alpha-Li3AlH6: theory against experiment

### Density
| source | value | notes |
|---|---|---|
| lab | 1.02 g/cm³ | - |
| GGA-PBEsol | 1.049 g/cm³ | calculated |
| GGA-PBE | 1.02 g/cm³ | calculated |
| HSE | 1.04 g/cm³ | calculated |
| r²SCAN | 1.03 g/cm³ | calculated |
| r²SCAN+rVV10 | 1.04 g/cm³ | calculated |

### Lattice constant a
| source | value | notes |
|---|---|---|
| lab | 8.071 Å | rhombohedral, powder, hexagonal setting, quoted experimental data |
| GGA-PBEsol | 7.943 Å | calculated |
| r²SCAN | 7.96 Å | calculated |

### Formation energy
| source | value | notes |
|---|---|---|
| lab | -298.5 kJ/mol, or -0.3094 eV/atom | formation enthalpy, least negative of the experimental literature values in a review |
| r²SCAN+rVV10 | -0.348 eV/atom | calculated |
| r²SCAN | -0.34 eV/atom | calculated |
| HSE | -0.315 eV/atom | calculated |
| GGA-PBE | -0.277 eV/atom | calculated |